Computed values

Formula  Symmetry  System  Theory  Remark  Result  measured
HfZrMoTe6  P3m1, #156  -  rev-vdW-DF2  -  E_f -0.57 eV atom⁻¹  -
ScIn3Se4Te2  Cm, #8  -  PET-OMat-S+D3(BJ) (machine-learned potential)  -  lowest zone-centre optic mode frequency (negative when imaginary) 25.99 cm-1  -
SrAl2O4  P21  -1% biaxial strain in the (010) plane  r2SCAN meta-GGA  -  threshold energy for strong absorption (10 per micrometer) 6.434 eV; reflectivity R(λ = 589 nm) 6.371 %; index of refraction n for 589 nm light 1.675; extinction coefficient κ (λ = 589 nm) 0.000; index of refraction n for 193 nm light 2.000; extinction coefficient κ (λ = 193 nm) 0.149  unstrained SrAl2O4 (P21): refractive index = 1.663 (at 589 nm, greatest principal value)
C14H12O8S4  P-1, #2  -  DFT-LDA  -  me* 3.07 m_0  -
Ti2NbCu12  I4/m, #87  at 15 GPa  r2SCAN meta-GGA  -  DOS within ~0.4 eV of EF 0.496 states/eV per atom  -
RhBO3  R-3c, #167  -  r2SCAN meta-GGA  -  me* 1.68 m_0  -
Y3Co3Ge  Cmcm  -  r2SCAN meta-GGA  -  bulk modulus 98 GPa  -
Hg2Zn2S3Te  R3m, #160  -0.5% biaxial strain in the (11-20) plane  r2SCAN meta-GGA  -  cell parameter a 4.074 Å; lattice parameter c 40.90 Å; mass per unit volume 6.369 g cm⁻³; average distance from each atom to its closest neighbor 2.440 Å; smallest first-neighbour distance of zinc 2.311 Å; distance from Zn to its farthest first-shell neighbor 2.451 Å  -
Mo2Si  P-62m, #189  on the lattice of Fe2Si  DFT (PBEsol)  -  DOS within ~0.2 eV of EF 0.479 states/eV per atom  -
WAl8  I4/mmm, #139  -  r2SCAN meta-GGA  -  cell parameter a 8.693 Å; lattice parameter c 3.721 Å; mass per unit volume 4.721 g cm⁻³; average distance from each atom to its closest neighbor 2.726 Å  -
LaV2B2  I4/mmm, #139  -  DFT-LDA  -  theoretical VBM–CBM gap 0.00 eV  -
CrSnS2  R-3m  spins parallel  HISS  -  DOS within ~0.4 eV of EF 0.133 states/eV per atom; spin polarisation of the electronic states near the Fermi level 16.83 %; max. atomic spin moment ms 2.770 Bohr magnetons  -
β-Cr2N  -  -0.8% uniaxial strain along [0001]  r2SCAN meta-GGA  -  atomic volume 9.5 Å^3/atom  unstrained Cr2N (P-31m): volume = 9.97 Å³/atom (diffraction)
Ge7Si6C3  R3m, #160  at 6 GPa  DFT (PBEsol)  -  atomic volume 16.3 Å^3/atom  -
CsTaH6  R-3, #148  -  PET-MAD-S 1.6 (machine-learned potential)  doubtful  atomic volume 26.4 Å^3/atom  -
MgGe2  R-3m, #166  -  PET-MAD-S 1.6 (machine-learned potential)  -  bulk modulus 60 GPa  -